Calculated properties

- Co21PdAl17Te2 [P3m1, no. 156]: DFT (r2SCAN) volume per atom 12.6 Å^3/atom
- MoO3 [I23]: SCAN volume per atom 13.3 Å^3/atom [lab value: MoO3 (Pnma): volume 12.69 Å³/atom (diffraction)]
- Li5RhPd4In6 [F-43m, no. 216]: r2SCAN+rVV10 volume per atom 16.5 Å^3/atom
- Mg5Cd24SiSe30 [C2]: HSEsol volume per atom 27.6 Å^3/atom
- AgPtO3 [Cmcm, no. 63]: r2SCANh volume per atom 11.7 Å^3/atom
- NbMo3Co4Si4 [Pm, no. 6]: DFT (r2SCAN) volume per atom 12.6 Å^3/atom
- La2GeTe [P4_2/mmc, no. 131]: r2SCAN+rVV10 volume per atom 32.5 Å^3/atom
- MgTiO2 [P-6m2, no. 187]: DFT (r2SCAN) volume per atom 9.5 Å^3/atom
- Er4BiSb3 [Pm-3m, no. 221]: DFT (r2SCAN) volume per atom 29.3 Å^3/atom
- Hf3GeNbO6(AsO4)3 [Cm]: DFT (r2SCAN) volume per atom 13.8 Å^3/atom
- Ta8AsS [P4mm, no. 99]: DFT (r2SCAN) volume per atom 17.8 Å^3/atom
- Zn4Re2Te5O26 [P-3, no. 147]: HSEsol volume per atom 12.4 Å^3/atom
- RbNaSnGeO5 [P21/c]: r2SCANh volume per atom 16.6 Å^3/atom
- Rb3Mo10N15 [Amm2, no. 38]: DFT (r2SCAN) volume per atom 12.8 Å^3/atom
- Nb2Ni3Si [P2_1/m, no. 11]: DFT (r2SCAN) volume per atom 13.2 Å^3/atom
- TlScO3 [Ibca, no. 73]: DFT (r2SCAN) volume per atom 13.4 Å^3/atom